Simulation summary

MgCu₂ (space group Fd3̄m, cubic) by PBE => D(E) averaged from about 0.4 eV below to about 0.4 eV above EF 0.378 states/eV per atom
orthorhombic As, Zn substitutional, 1 in every 24 substituted by PBE+D3(BJ) => substitution energy E_sub 0.7 eV
YAlN₂ (space group R3m, rhombohedral) by HSE06 => theoretical band gap 2.9 eV
In₂SeS (space group P4/mmm, tetragonal) by LDA => D(E) averaged from about 0.4 eV below to about 0.4 eV above EF 0.455 states/eV per atom, highest Γ-point phonon frequency of the simulation cell 183.1 1/cm
KBiPb (space group Imma, orthorhombic) by vdW-DF-cx (remark: doubtful: the k-mesh, or the interpolation on it, may be too coarse) => D(E) averaged from about 0.4 eV below to about 0.4 eV above EF 0.409 states/eV per atom
Ge₄Te₃S (space group Pm3̄m, cubic) by RPBE => atomic volume 26 Å3/atom
(112̄0) FeCo₂ surface (space group P6̄m2, hexagonal), film thickness 3.7 Å by PBEsol => D(E) averaged from about 0.2 eV below to about 0.2 eV above EF 1.084 states/eV per atom, spin polarization around the Fermi energy -59.66 %, highest spin moment of any atom 2.868 μ_B
(111) Fe surface (space group Fm3̄m, cubic), film thickness 9.8 Å by EAM (force field) => E_surf 1.4 J/m^2; vs observed: Fe (phase not stated): mean surface energy 2.1 J/m² (generally measured just below melting point)
Hf₂ZrS₆ (space group C2/m, monoclinic) by PBE+D3(BJ) (remark: without LO-TO splitting) => highest phonon wavenumber at q = 0 (without LO–TO splitting) 336 1/cm
(112̄0) CsLiS surface (space group P6₃/mmc, hexagonal), film thickness 8.5 Å by HSE06@PBE => conduction band minimum below the vacuum level 1.3 eV
KNi₂Se₂ (space group I4/mmm, tetragonal) by PBEsol => a 3.880 Å, unit-cell parameter c 12.79 Å, mass density 5.426 g/cc, average nearest-neighbour interatomic distance 2.542 Å, shortest interatomic contact 2.346 Å; vs observed: a = 3.91, c = 13.414 Å (tetragonal ThCr2Si2-type, powder, diffraction)
(100) HfTiO₄ surface (space group I4̄m2, tetragonal), film thickness 7.8 Å by HSE06 => theoretical band gap 4.6 eV; vs observed: HfTiO4 (orthorhombic, Pbcn): optical gap 3.42 eV (film, as deposited, indirect allowed transition, XPS Hf:Ti 0.48:0.52, optical absorption)
(001) W₂MoSiGe₅ surface (space group C2, monoclinic), film thickness 20.2 Å by PBEsol => theoretical band gap 0.0 eV
Zr₆CN₅ (space group C2/m, monoclinic) by LDA => shortest interatomic contact 2.259 Å
SiGe (space group C2/c), (110) surface, 9.9 Å film, hydrogen-capped by HSE06@PBE => theoretical band gap 1.9 eV; vs observed: Si0.5Ge0.5 (alloy, amorphous): optical gap 1.45 eV (film, hydrogenated a-Si,Ge:H, about 50 at.% Ge, glow discharge, Tauc plot)
Co₃Pd₂, (001)-oriented slab, approximately 8 Å thick, {210} in cubic notation, with copper replacing the outermost palladium by WC => net magnetization 1.1 μB per atom